Computed values

crystal	symmetry	case	functional	remark	result	experiment
PtPdGeSi	P21/m	-1% biaxial strain in the (001) plane	GGA-PBE	-	calculated E_gap 0.00 eV	-
3C-CSi	-	at a pressure of 12 GPa	GGA-PBEsol	without LO-TO splitting	highest phonon wavenumber at q = 0 (without LO–TO splitting) 834 1/cm	CSi (3C (zinc blende), F-43m) at ambient pressure: highest zone-centre phonon = 797.5 cm⁻¹ (292 K, FTIR reflectance)
LiSbSe2	Cm, No. 8	biaxially strained by +3% in the (001) plane	B3LYP	doubtful: the step to a band edge, which was taken from another method's bands, may not hold here	calculated minimum direct energy gap 0.992 eV	-
sodium tantalum niobium oxide (Na2TaNbO6)	Fm-3m, No. 225	at a pressure of 12 GPa	GGA-PBEsol	-	calculated minimum direct energy gap 2.012 eV	-
Mg3SeTe2	I-4m2, No. 119	-	GGA-PBEsol	-	Debye temperature from elastic constants 197.8 K	-
CdZnSnO4	Imma	-4.5% uniaxial strain along [100], other dimensions held	GGA-PBEsol	-	calculated E_gap 0.57 eV	-
mercury manganese nitride (Hg2Mn2N)	Cmmm, No. 65	cell parameters taken from Mg2Mn2N	GGA-PBE	-	mean density of states in a window of roughly ±0.4 eV centred on EF 0.694 states/eV per atom; maximum local spin moment 3.622 μB	-
alpha-SnO	P4/nmm	+1% biaxial strain in the (001) plane	DFT-LDA	without LO-TO splitting	highest phonon wavenumber at q = 0 (without LO–TO splitting) 456 1/cm	-
CPtSiSn	R3m, No. 160	at a pressure of 4 GPa	rev-vdW-DF2	-	cell length a 3.087 Å; unit cell dimension c 21.82 Å; D_calc 9.788 g/cm^3; average nearest-neighbor distance ⟨dNN⟩ 2.085 Å; minimum first-shell coordination distance d_min of Sn 2.231 Å; maximum first-shell Sn–neighbour separation r_max 2.231 Å	-
Mg2PdAg	P4/mmm	+2.4% biaxial strain in the (110) plane	PET-OMat-S (machine-learned potential)	-	E(ε) − E(0) 7.337 meV per atom; average in-plane stress (σxx + σyy)/2 (tensile > 0) 2.675 GPa	-
Na6SnWO8	P2	+1.2% biaxial strain in the (001) plane	GGA-PBEsol	-	atomic volume 12.5 Å^3/atom	-
sodium manganese zinc oxide (Na2Mn4Zn2O7)	P42/mnm, No. 136	-	PBE+U	-	magnetic moment 0.00 μ_B/atom	-
scheelite GeO4Th	-	biaxially strained by +1.5% in the (001) plane	r²SCAN	-	atomic volume 13.0 Å^3/atom	unstrained GeO4Th (I41/amd): volume = 14.24 Å³/atom (diffraction)
AsCdClSi	P3m1, No. 156	at a pressure of 2 GPa	rev-vdW-DF2	doubtful	mean density of states in a window of roughly ±0.2 eV centred on EF 0.264 states/eV per atom	-
Ge2Si2Ti3Zr	Pm, No. 6	biaxially strained by -1.6% in the (010) plane	GGA-PBE	-	atomic volume 16.0 Å^3/atom	-
strontium tin iodide (Sr3SnI8)	P3m1, No. 156	-	optB88-vdW	-	calculated E_gap 2.08 eV	-
sodium lutetium sulfide (NaLuS2)	R-3m, No. 166	-	PET-OMat-S (machine-learned potential)	-	atomic volume 22.0 Å^3/atom	volume = 21.69 Å³/atom (300 K, diffraction)
B2 AgZn	-	-	vdW-DF	-	mean density of states in a window of roughly ±0.2 eV centred on EF 0.260 states/eV per atom; average electron speed at the Fermi level 13.97 10⁵ m/s	-
intermetallic Ag3Ga3Sn2	Pmm2, No. 25	at a pressure of 1 GPa	GGA-PBE	-	maximum first-shell Sn–neighbour separation r_max 3.519 Å; change in cell volume -1.799 %	-
Ge3Si	R-3m	-	Tersoff (force field)	-	lowest optical phonon frequency at Γ (imaginary shown as negative) 76.30 1/cm	-
intermetallic ZrPdAuIn	P4mm, No. 99	-	GGA-PBE	-	mean density of states in a window of roughly ±0.2 eV centred on EF 0.456 states/eV per atom; average electron speed at the Fermi level 5.163 10⁵ m/s	-
rutile TiO2	P42/mnm	-3% biaxial strain in the (001) plane	GGA-PBEsol	without LO-TO splitting	highest phonon wavenumber at q = 0 (without LO–TO splitting) 853 1/cm	unstrained TiO2 (rutile, P42/mnm): highest zone-centre phonon = 24.78 THz, or 826.6 cm⁻¹ (B2g mode, Raman scattering)
scandium bismuth aluminum oxide (ScBiAl2O6)	P-3m1, No. 164	-	GGA-PBEsol	-	D_calc 5.840 g/cm^3; average nearest-neighbor distance ⟨dNN⟩ 1.937 Å; cell length a 3.334 Å; unit cell dimension c 11.93 Å; average distance from the Bi site to its 6 nearest neighbors 2.336 Å	-
Sr4Co6MoO16	Fmm2	-	PBE+U	-	magnetic moment 0.00 μ_B/atom	-
titanium niobium molybdenum silicide (Ti2NbMoSi4)	Pmm2, No. 25	-	GGA-PBEsol	doubtful: it includes the strain energy of another functional's geometry	formation energy from the elements -0.47 eV per atom	-
GeO4Ti	Cmmm, No. 65	-	GGA-PBEsol	doubtful	average high-frequency dielectric constant 5.975; direction-averaged n(0) 2.444	-
AsNa6O8P	P23, No. 195	-	DFT-LDA	-	hole eff. mass (directional harmonic avg.) 4.553 m_0	-
indium niobium oxide (InNbO4)	P-4m2, No. 115	-	GGA-PBE	-	atomic volume 11.7 Å^3/atom	InNbO4 (P2/c): volume = 11.96 Å³/atom (diffraction)
platinum telluride (PtTe2)	-	atomically thin sheet	GGA-PBEsol	doubtful	me* 0.38 m_0	-
Bi2GeTe4	-	atomically thin sheet, ε_biax = -1% in plane	GGA-PBE	doubtful	valence band maximum below the vacuum level 5.19 eV	-
intermetallic Cu6Ir3Pt	P-6m2, No. 187	-	r2SCAN+SOC	-	mean density of states in a window of roughly ±0.2 eV centred on EF 0.835 states/eV per atom	-
aluminum boride (AlB2)	P6/mmm, No. 191	-	DFT-LDA	-	bulk elastic modulus 194 GPa	bulk modulus = 170 GPa